DFT results

1. LiNbF3 in P63/mmc, No. 194: PET-OMat-S (machine-learned potential) mean atomic volume 18.8 A^3/atom
2. LaTiAl2O6 in I-42m, No. 121, at 1.5 GPa: SevenNet-l3i5+D3(BJ) (machine-learned potential) mean atomic volume 9.9 A^3/atom
3. MgSn5O6 in P4mm, No. 99: vdW-DF-C09 mean atomic volume 17.3 A^3/atom
4. cubic titanium carbide, under uniaxial strain of -2% in the [001] direction: PBE mean atomic volume 10.1 A^3/atom; vs observed: unstrained TiC (Fm-3m): volume = 10.13 Å³/atom (diffraction)